* MgB4 in Pnma, No. 62, N_B (4-fold site), 1 in every 32 substituted: RS-DDH calculated widest band gap in the vicinity of the Fermi level 0.829 eV, calculated energy gap between occupied and unoccupied states 0.829 eV
* ordered Hf0.5Zr0.5O2 in I41md, No. 109, Cu_i^×, 24-atom supercell: HSE06 hybrid DFT calculated widest band gap in the vicinity of the Fermi level 3.404 eV, calculated energy gap between occupied and unoccupied states 0.915 eV, net spin magnetisation per cell 1 μB, maximum site-projected spin moment 0.135 μB
* K2MgC2O6 in R-3m, No. 166: DSH calculated widest band gap in the vicinity of the Fermi level 9.392 eV, calculated energy gap between occupied and unoccupied states 9.392 eV
* Al6N5As in R3, No. 146, Er_Al (site 2 of 4), 1 in every 12 substituted: DD-PBE0 (remark: doubtful) calculated widest band gap in the vicinity of the Fermi level 3.019 eV
* stannite Cu2HgGeS4, vanadium incorporated on the Hg sublattice, 1 in every 5 substituted: HSE06 hybrid DFT (remark: doubtful) calculated widest band gap in the vicinity of the Fermi level 0.771 eV; vs observed: undoped Cu2HgGeS4 (high-temperature orthorhombic, Pmn21): band gap 1.6 eV
* LaBiAl2O6 in Imm2, No. 44, P_O (site 2 of 3), P doping level: 16.7%: DD-RSH-CAM calculated widest band gap in the vicinity of the Fermi level 1.084 eV, calculated energy gap between occupied and unoccupied states 0.000 eV
* kesterite Cu2ZnGeS4 in I-4: DFT-LDA calculated widest band gap in the vicinity of the Fermi level 0.557 eV, calculated energy gap between occupied and unoccupied states 0.557 eV; vs observed: band gap 2.25 eV (single crystal, spectroscopic ellipsometry at room temperature)
* BaZnCO3F2 in P63/m, No. 176: GW (G₀W₀@r2SCAN) calculated widest band gap in the vicinity of the Fermi level 7.941 eV, calculated energy gap between occupied and unoccupied states 7.941 eV
* SrMg5P4 in P-3m1, neutral Sr interstitial, 40-atom cell: HSE06 hybrid DFT calculated widest band gap in the vicinity of the Fermi level 1.619 eV, calculated energy gap between occupied and unoccupied states 0.000 eV
* CaFeO2Cl in C2/m, No. 12: r2SCAN meta-GGA (remark: not the ground state) calculated widest band gap in the vicinity of the Fermi level 0.880 eV, calculated energy gap between occupied and unoccupied states 0.880 eV
* Ba3NiO4 in R-3c, No. 167: HSE06 hybrid DFT calculated widest band gap in the vicinity of the Fermi level 3.485 eV, calculated energy gap between occupied and unoccupied states 3.485 eV, maximum site-projected spin moment 1.483 μB
* Cd2Zn2S3Se in P2, No. 3: r2SCAN meta-GGA calculated widest band gap in the vicinity of the Fermi level 1.778 eV, calculated energy gap between occupied and unoccupied states 1.778 eV
* BaSiP2O8 in C2/m, No. 12, Mo_Si, 1 in every 4 substituted: HSE06 hybrid DFT (remark: doubtful) calculated widest band gap in the vicinity of the Fermi level 2.042 eV
* scheelite ZrGeO4, W_Zr, 1 in every 4 substituted: r2SCAN+rVV10 (remark: doubtful: the run may have ended in a false, metastable or unconverged electronic or spin state) calculated widest band gap in the vicinity of the Fermi level 2.207 eV, calculated energy gap between occupied and unoccupied states 1.089 eV
* Li2CdGeS4 in Pmn21, No. 31, Li_Ge^×, 32-atom supercell: DFT-LDA (remark: doubtful) calculated widest band gap in the vicinity of the Fermi level 0.668 eV; vs observed: undoped Li2CdGeS4 (Pmn21): optical gap 3.1 eV (at an unstated temperature, by diffuse reflectance)
* β-Ga2Se3 in Cc, No. 9, Ni_Ga (site 2 of 2), Ni doping level: 8.33%: r2SCANh calculated widest band gap in the vicinity of the Fermi level 0.756 eV, calculated energy gap between occupied and unoccupied states 0.627 eV, net spin magnetisation per cell 3 μB, maximum site-projected spin moment 1.522 μB; vs observed: undoped Ga2Se3 (β, Cc): band gap 1.96 eV (300 K, indirect, electroabsorption)
* BeAg2GeS4 in I-4: DD-r2SCANH calculated widest band gap in the vicinity of the Fermi level 2.993 eV, calculated energy gap between occupied and unoccupied states 2.993 eV
* K2Pd3Te4 in Fmmm, No. 69: mTASK calculated widest band gap in the vicinity of the Fermi level 0.821 eV, calculated energy gap between occupied and unoccupied states 0.821 eV
* ZnO in R3m: r2SCAN meta-GGA calculated widest band gap in the vicinity of the Fermi level 1.177 eV, calculated energy gap between occupied and unoccupied states 1.177 eV; vs observed: ZnO (phase not stated): band gap 3.37 eV (bulk literature value)
* PbZrO3 in Pbam: r2SCAN+rVV10 calculated widest band gap in the vicinity of the Fermi level 3.161 eV, calculated energy gap between occupied and unoccupied states 3.161 eV
* Ga5Al2As7 in Imm2, No. 44, Zn_Ga (site 3 of 3), 1 in every 10 substituted: HSE06 hybrid DFT calculated widest band gap in the vicinity of the Fermi level 1.583 eV, calculated energy gap between occupied and unoccupied states 0.000 eV
* SnSSe in P3m1, No. 156: DFT-LDA calculated widest band gap in the vicinity of the Fermi level 0.340 eV, calculated energy gap between occupied and unoccupied states 0.340 eV; vs observed: SnSSe (alloy, P-3m1): band gap 1.59 eV (nanostructure, diffuse reflectance)
* K3Ag3Sb2 in R-3m, No. 166: HSE06 hybrid DFT calculated widest band gap in the vicinity of the Fermi level 1.744 eV, calculated energy gap between occupied and unoccupied states 1.744 eV
* Ga2Al3P4Sb in Imm2, No. 44, S_P (site 3 of 4), 1 in every 12 substituted: optB88-vdW calculated widest band gap in the vicinity of the Fermi level 0.648 eV, calculated energy gap between occupied and unoccupied states 0.000 eV